Calculated properties

GGA-PBE run on VCu6Sn6 in Cmmm finished: lattice constant a = 5.374 Å, lattice constant b = 9.378 Å, lattice constant c = 9.435 Å
GFN1-xTB (tight binding) run on Ge3Si in P-3m1, -0.8% uniaxial deformation along [0001] finished: energy relative to the unstrained cell = 0.555 meV/atom, uniaxial stress, positive in tension = -0.952 GPa
HSE06@PBE run on Rb2SnF6 in P-3m1 finished: computed band gap = 7.8 eV
rev-vdW-DF2 run on TaPt2Te6 in C2/m, under 3 GPa pressure finished: density of states within about 0.2 eV of the Fermi level = 0.507 states/eV per atom
PBE0 run on cubic perovskite BaTiO3, Pm-3m starting model finished: computed smallest direct gap = 3.964 eV [expt.: band gap = 3.41 eV (thermal gap from high-temperature equilibrium conductivity (above 600 C), conductivity minimum vs PO2)]
r²SCAN run on Hf2Ti3N5 in Immm, under biaxial strain of -0.8% in the (001) plane finished: longest distance from Hf to its first shell of neighbours = 2.249 Å, strain normal to the (001) plane = 0.528 %
GGA-PBEsol run on WMoSi4 in P2, +3% biaxial strain in the (001) plane finished: volume = 14 Å³/atom
PBE+D3(BJ) run on VReS3Te in P3m1 finished: magnetic moment = 0.1 μB/atom
GGA-PBEsol run on perovskite BaZrS3, under biaxial strain of +1.5% in the (010) plane finished: lattice constant a = 7.188 Å, lattice constant b = 9.842 Å, lattice constant c = 7.054 Å, density = 4.322 g/cm³, mean distance to the nearest neighbour = 2.657 Å, shortest distance from Ba to its first shell of neighbours = 3.156 Å [expt.: BaZrS3 (Pnma): a = 7.064, b = 9.984, c = 7.022 Å (powder X-ray diffraction, on the paper's own axes)]
GGA-PBE run on MgCdZnO3 in P3m1, -0.75% uniaxial deformation along [1-100] finished: hole mass (harmonic mean over directions) = 1.105 m_e, energy relative to the unstrained cell = 0.312 meV/atom, uniaxial stress, positive in tension = -1.233 GPa
mBJ run on CsNaF2 in R-3m (remark: doubtful) finished: hole mass (harmonic mean over directions) = 3.362 m_e
LDA run on C in Fd-3m, +3% (001) biaxial strain, out-of-plane dimension fixed finished: lowest optical phonon at the zone centre (negative if imaginary) = 1247 cm⁻¹